Simulation summary

With LDA against the same mixture, we obtain for MgLiSbO4 (C2/m) (compare: mixture) an energy in LDA above the mixture of its competing phases of 32 meV per atom.

Calculations on AlKRb2F6 (Fm-3m) with TASK yield a computed band gap of 10.65 eV.

Calculations on tetragonal lanthanum oxide fluoride with r²SCAN+rVV10 yield a net magnetic moment of 0.00 μB/atom.

With r2SCAN, we obtain for Pd7GdB2 (Fm-3m) a formation energy of -0.35 eV/atom.

Calculations on double perovskite SFWO with r²SCAN+U yield a largest atomic moment of 3.46 μB, a magnetisation of 0.00 T and a lead of parallel spins over the best other order of -8 meV per magnetic atom. In the lab, it shows an ordered moment of 3.86 μB (for Fe, 10 K, neutron powder diffraction).

Calculations on Al2Zn4Ni9Ca3 (Cmmm) with r2SCAN yield a density of 6.04 g/cm³, a cohesive energy of 3.73 eV/atom and a states at Fermi level of 0.509 per eV per atom.

With r2SCAN, we obtain for Cd3Be2Li5P5 (C2) a formation energy of -0.55 eV/atom.

Calculations on MoMnCuO5 (C2/c) with r²SCAN+U yield a computed least direct gap of 0.92 eV.